Simulation summary

| compound | symmetry | theory | V/N [Å³/atom] | experiment |
|---|---|---|---|---|
| Al2 La1 O6 Y1 | Pmn21 | r²SCAN | 10.6 | - |
| As7 Bi23 Mo1 Se1 Te24 | Cm | r2SCAN+rVV10 | 33.3 | - |
| SrIr2P2 | P3221 | r²SCAN | 18.6 | - |
| Nd2 O12 Pa3 Sm1 | Imma | r²SCAN | 13.5 | - |
| O6 Os1 Ra2 | Pnnm | r²SCAN | 15.4 | - |
| Ba5 K2 Nb8 O26 | C2/m | r²SCAN | 15.8 | - |
| low-temperature tetragonal La2NiO4 | - | r2SCAN+U | 13.7 | volume = 13.51 Å³/atom (diffraction) |
| C2 Hf3 Sb1 Sn1 | R3m | r²SCAN | 18.8 | - |